First-principles data

| Crystal | Symmetry | Case | Theory | Remark | Result | experiment |
|---|---|---|---|---|---|---|
| NbSn$_2$S$_3$Se$_3$ | #156 | -1.5% biaxial strain parallel to (0001) | PBE+D3(BJ) | - | lattice constant a 3.569 Å; lattice constant c 17.82 Å; density 5.604 g/cm³; mean distance to the nearest neighbour 2.589 Å; shortest distance from Sn to its first shell of neighbours 2.557 Å; longest distance from Sn to its first shell of neighbours 2.653 Å | - |
| baddeleyite titanium dioxide | - | at 6 gigapascals | LDA | doubtful: it includes the strain energy of another functional's geometry | enthalpy relative to the fluorite structure -211.6 meV/atom | - |
| Pd3Cd3Al2 | Pmm2 | - | PET-OMat-S (machine-learned potential) | - | lowest optical phonon at the zone centre (negative if imaginary) 17.03 cm⁻¹ | - |
| wurtzite aluminum nitride | - | +2.4% biaxial strain parallel to (11$\bar{2}$0) | rSCAN | without LO-TO splitting | top optical phonon 715 cm⁻¹ | AlN (F-43m): highest zone-centre phonon 646 cm⁻¹ (film, infrared spectroscopic ellipsometry) |
| wurtzite indium phosphide | - | - | GFN1-xTB (tight binding) | - | shear modulus (Hill average) 25.63 GPa; Young's modulus (Hill average) 68.27 GPa; energy relative to the zinc blende structure 12.61 meV/atom; Poisson's ratio (Hill average) 0.332; Vickers hardness (empirical estimate) 3.870 GPa; longitudinal speed of sound in a polycrystal 4.742 km/s | InP (F-43m): shear modulus 34 GPa, Young's modulus 86 GPa, Poisson's ratio 0.36; InP (zinc blende, F-43m): microindentation hardness 430 kgf/mm² (20 g load, PMT-3 microhardness tester); InP (zincblende, F-43m): longitudinal speed of sound 5.13 km/s (300 K) |
| tetragonal perovskite lead titanate | - | +1% biaxial strain parallel to (110) | optB88-vdW | doubtful | mean electron mass 0.90 electron masses | - |
| La$_2$Ag$_4$MgCd | #123 | - | optB88-vdW | without LO-TO splitting | top optical phonon 185 cm⁻¹ | - |
| CsSnClI2 | Pmmm | - | PET-OMAD-S (machine-learned potential) | - | volume 40.5 Å³ per atom | - |